NiP4O11 (P21/c) by r2SCAN+U -> average volume per atom 12.8 Å3/atom [expt.: volume 12.85 Å³/atom (299 K, diffraction)]
AgF (I4/mmm) by r2SCAN -> average volume per atom 15.4 Å3/atom [expt.: AgF (Fm-3m): volume 14.89 Å³/atom (diffraction)]
Sr$_4$N$_2$Cl$_5$ (Immm) by r2SCAN+rVV10 -> average volume per atom 24.3 Å3/atom
K$_2$LiPO$_4$ (C2/m) by r2SCAN -> average volume per atom 13.7 Å3/atom
La$_3$CoGa$_5$ (P$\bar{6}$2m) by r2SCAN -> average volume per atom 22.0 Å3/atom
CsYbP2O7 (P21/c) by r2SCAN -> average volume per atom 16.4 Å3/atom [expt.: volume 16.20 Å³/atom (diffraction)]
La$_2$Ag$_2$Sn (Immm) by r2SCAN -> average volume per atom 26.8 Å3/atom
Ba3Pd2Au3 (Cmcm) by r2SCAN -> average volume per atom 29.0 Å3/atom